Crystal; Space group; System; Theory; Remark; Calculated smallest direct gap [eV]; expt.
GaAl2N3; P3m1; (11-20) surface, 7.8 Å film; HSE06@PBE; -; 3.343; GaAl2N3 (alloy, P63mc): band gap = 4.87 eV (film, optical transmittance and reflectance)
(001) rock-salt scandium nitride surface; -; 11.3 Å film; GGA-PBE; doubtful: the gap is so narrow that the bands may be crossed or inverted; 0.037; bulk ScN (rock-salt, Fm-3m): smallest direct gap = 2.1 eV
rubidium gallium fluoride RbGaF4; I-4m2, No. 119; (100) facet, 7.4 Å film; DFT-LDA; -; 4.995; -
germanium dioxide; -; (101) film, about 7 Å thick, with Se for the outermost O; GGA-PBEsol; -; 0.852; -
gallium aluminum nitride GaAl5N6; P31m, No. 157; (10-10) facet, 14.1 Å film; PBE0@PBE; -; 4.870; -
WMoS2Te2; Cm; sheet, 2 layers; rev-vdW-DF2; -; 1.252; -
germanane (germanium monohydride); P-3m1, No. 164; sheet, 2 layers; PBE0@PBE; -; 2.604; -
Sc4AlN5; Immm; (010) surface, 6.6 Å film; HSEsol; -; 1.486; -
orthorhombic germanium selenide; -; sheet, 4 layers; HSE06@PBE; -; 1.386; GeSe (Pnma): smallest direct gap = 1.52 eV (nanostructure, 4 layers, diffuse reflectance)
wurtzite ZnS; P63mc; -; GLLB-SC; -; 3.839; band gap = 3.91 eV (2H, 2 K, gap at Gamma)
CuPt-ordered In2PAs; R3m, No. 160; -; HSEsol; -; 0.531; -
(001) B1 aluminum nitride surface; -; 8.1 Å film; HSE06 hybrid DFT; -; 4.312; AlN (F-43m): smallest direct gap = 5.93 eV (film, spectroscopic ellipsometry)
Li3Al2GaO6; C2/m; (010) surface, 12.8 Å film; HSE06@PBE; -; 5.173; -
Mo3WS4Se4; R3m, No. 160; -; r²SCAN+D3(BJ); -; 1.607; -
indium monoselenide; R3m, No. 160; -; PBE+D3(BJ); -; 0.322; smallest direct gap = 1.35 eV (rhombohedral)
(0001) β-germanium nitride surface; P6_3/m, No. 176; 6.2 Å film; HSE06@PBE; -; 2.191; -
gallium aluminum arsenide Ga2Al3As5; Imm2, No. 44; (100) facet, 8.1 Å film; PBE0@PBE; -; 2.443; -
(001) rock-salt lead telluride surface; Fm-3m, No. 225; 19.7 Å film; HSE06 hybrid DFT; -; 1.547; bulk PbTe (rocksalt, Fm-3m): smallest direct gap = 0.32 eV (300 K)
(110) tetragonal barium peroxide surface; I4/mmm, No. 139; 16.0 Å film; HSE06@PBE; doubtful: the cell, or its vacuum, may be too small for this result; 3.828; -
(010) marcasite-type osmium diphosphide surface; -; 5.9 Å film; GGA-PBE; -; 0.422; -
(11-20) Ge5Si surface; P3m1, No. 156; 8.1 Å film, hydrogen-capped; HSE06 hybrid DFT; -; 1.889; -
α-germanium monosulfide; -; -; rev-vdW-DF2; -; 1.148; smallest direct gap = 1.6 eV (single crystal, room-temperature absorption)
(110) BPC2 surface; P222_1, No. 17; 11.4 Å film; HSE06@PBE; -; 0.816; -
(100) Ga3PAs2 surface; I-4m2, No. 119; 5.9 Å film; HSE06@PBE; -; 1.438; -